First-principles data

Compound, Space group, System, experimental value, Method, Calculated E_gap [eV]
Bi2TiHf3P2, "P3m1, #156", -, -, LAK, 0.00
SrB2HfO6, "R-3c, #167", at the lattice parameters of BaB2HfO6, -, HSE, 6.72
NaAg3SiSe4, P-43m, on the lattice of NaAg3TiSe4, -, HISS, 1.70
GaAgMg2Te4, "I-42m, #121", "uniaxial [001] strain of +4.5%, laterally clamped", -, GGA-PBEsol, 1.04
VPt3, Pm-3m, "+2% uniaxial strain along [111], other dimensions held", -, MN15-L, 0.00
SrCuSb, P63/mmc, -, -, HISS, 0.69
chalcopyrite copper gallium sulfide, -, -, "band gap 2.5 eV (chalcopyrite, 298 K, direct)", DFT-LDA, 0.90
AuRbS, "P-6m2, #187", at the lattice parameters of RbAgS, -, HSE, 0.00
HgRbCsTe, "I-4m2, #119", -, -, r²SCAN, 2.22
Ca3S2Te, P-3m1, -0.75% biaxial strain in the (0001) plane, -, HSE, 1.98
ScNbO4, C2/c, -, "ScNbO4 (P2/c): optical gap 4.8 eV (from a fit with excitons, not a Tauc plot, at room temperature, by diffuse reflectance, on a powder)", sX-LDA, 4.79
Ga2SeS, "R3m, #160", -, -, r²SCAN0, 2.89
SrCoRuGe2, I-4m2, -, -, AM05, 0.00
Hg2BC2, "I4/mmm, #139", -, -, optB86b-vdW, 0.00
ReO3-type calcium hexafluorozirconate, -, under biaxial strain of +2.4% in the (001) plane, -, GGA-PBEsol, 6.83
Al2SbAs, "P-4m2, #115", 4/4 superlattice, -, HSE, 1.47